Simulation summary

When Mn2CoIn (F-43m) is measured, the saturation moment per atom is 0.475 μB (polycrystal, 5 K, SQUID). At the MS-PBEl level, Mn2CoIn (F-43m, No. 216) (remark: doubtful) shows a net magnetic moment of 0.47 μB/atom. According to hybrid DFT (HSE06), WCo3CuAl3 (P4mm) has a net magnetic moment of 0.69 μB/atom. At the HISS level, Pt2NiAgCo8 (P2/m, No. 10) (+1% uniaxial strain along [010]) shows a net magnetic moment of 1.46 μB/atom. At the DFT (r2SCAN) level, Ti2RuRhCo2Al2 (P-4m2) shows a net magnetic moment of 0.12 μB/atom. At the DFT (LDA) level, Pt5Co2Sn (I4/mmm, No. 139) (on the lattice of Ni5Co2Sn) shows a net magnetic moment of 0.44 μB/atom. At the WC level, W6CoMn2Ni3 (P4mm, No. 99) shows a net magnetic moment of 0.28 μB/atom. According to DFT (LDA), Ba2CoAuN2 (Pmmm, No. 47) has a net magnetic moment of 0.00 μB/atom. At the DFT (PBEsol) level, MnZn3Te2Se2 (Cmm2, No. 35) (on the lattice of MnNi3Te2Se2) shows a net magnetic moment of 0.62 μB/atom. At the DFT (r2SCAN) level, ludlockite PbFe4As10O22 (+1% biaxial strain in the (001) plane, other dimensions held) (remark: not the ground state) shows a net magnetic moment of 0.54 μB/atom. At the DFT (r2SCAN) level, Ruddlesden–Popper bilayer strontium ruthenate (I4/mmm, No. 139) (+2% biaxial strain in the (110) plane) shows a net magnetic moment of 0.34 μB/atom. At the DFT (PBEsol) level, Ca2Ag2MnNi7 (Pm) shows a net magnetic moment of 0.28 μB/atom. At the hybrid DFT (HSE06) level, ferrous pyrophosphate (Fe2P2O7) (C2/m, No. 12) shows a net magnetic moment of 0.73 μB/atom. At the DFT (LDA) level, MnPd (P4/mmm) (+1% biaxial strain in the (001) plane) (remark: not the ground state) shows a net magnetic moment of 2.10 μB/atom. At the DFT (PBEsol) level, UIrGe2 (Immm, No. 71) shows a net magnetic moment of 0.46 μB/atom. At the DFT (PBEsol) level, Fe5GaAl2 (P4/mmm, No. 123) shows a net magnetic moment of 0.55 μB/atom. At the DFT (PBEsol) level, MnAu4Mg3 (I4/mmm, No. 139) shows a net magnetic moment of 0.50 μB/atom.